Computed values

1. AsB in P63/mmc, no. 194: MS-PBEl atomic volume 12.3 Å³ per atom; vs measured: AsB (F-43m): volume 13.63 Å³/atom (diffraction)
2. Hf4ZnC2S in P-6m2: hybrid DFT (HSE06) (remark: doubtful: it includes the strain energy of another functional's geometry) formation energy -1.04 eV/atom